Computed values

Formula, Space group, System, Functional, Remark, Calculated smallest direct gap [eV], expt.
LiSbSe2, R-3m, -, HSE06, -, 1.048, -
C3H5NO2, P-1, -, DD-r2SCANH, -, 9.642, -
Tl3RbCs2I6, C2/m, "-3.6% (001) biaxial strain, out-of-plane dimension fixed", GLLB-SC, -, 5.253, -
Nb2PbO2F8, P-1, -, HSE06, -, 5.569, -
SnHgPb2S4, R-3m, -, GW (G0W0 from r2SCAN), -, 0.669, -
NaInO2, R-3m, -0.8% uniaxial strain along [1-100], r2SCAN0, -, 4.803, unstrained NaInO2 (R-3m): band gap = 3.9 eV (powder)
As2InSe4Cl, C2/m, -, r²SCAN, -, 1.291, -
Ag3AuO6, P1, -, TASK, -, 1.053, -
Ag3LaSb2, P-3m1, under +1.12% shear between [1-100] and [11-20], r²SCAN, doubtful: the gap is so narrow that the bands may be crossed or inverted, 0.666, -
Bi2WO6, Aea2, -, HSE06, -, 3.547, -
CuAu-ordered AlCuS2, -, -, HSE06, -, 2.801, AlCuS2 (I-42d): band gap = 3.5 eV (optical absorption and thermoreflectance)
BeCd3S2Te2, Pm, ε_biax = -1.5% in the (001) plane, GLLB-SC, -, 1.016, -